Within r2SCAN, Ba4Mo2SO7 (C2/m, monoclinic) is found to have a volume per atom of 16.8 Å³/atom. Experimentally, CrGa (R-3m) has a volume of 13.78 Å³/atom (diffraction). Within PBEsol, CrGa (I4_1/amd, tetragonal) (remark: not the ground state) is found to have a volume per atom of 14.1 Å³/atom.